Calculated properties

Crystal	Symmetry	measured	Functional	Remark	Heat of formation [eV/atom]
HfZr₂O₆	P3̄m1	-	DFT (LDA)	doubtful: it includes the strain energy of another functional's geometry	-3.85
Ta3C2	P63/mmc	-	PET-OMat-S (machine-learned potential)	-	-0.40
SrPbNi4O6	Cmmm	-	DFT-PBE	-	-1.11
NbP	P6₃/mmc	-	PET-OMAD-S (machine-learned potential)	doubtful: it relaxed to a cell whose proportions differ from the given one's by over 8%	-0.88
FeCoPt₂B₄	Pm	-	SevenNet-l3i5 (machine-learned potential)	doubtful: it relaxed to a cell whose proportions differ from the given one's by over 8%	-0.23
TaWSi₂	R3̄m	-	DFT-PBEsol	-	0.24
TaWC₂	P3̄m1	-	SevenNet-l3i5 (machine-learned potential)	-	0.02
YTaO₄	P4̄m2	YTaO4 (M' monoclinic, P2/c): formation enthalpy = -2067 kJ/mol (powder, 298 K, oxide melt solution calorimetry with literature oxide enthalpies)	DFT-PBE	doubtful: it includes the strain energy of another functional's geometry	-3.05
CaFe₂P₂	I4/mmm	-	DFT-PBEsol	-	-0.96
CoFeB	Ima2	-	DFT-PBE	doubtful: it includes the strain energy of another functional's geometry	-0.27
InGaAsP	Cm	-	vdW-DF-C09	-	-0.23
SnSSe	P63mc	-	DFT-r2SCAN	doubtful: it includes the strain energy of another functional's geometry	-0.13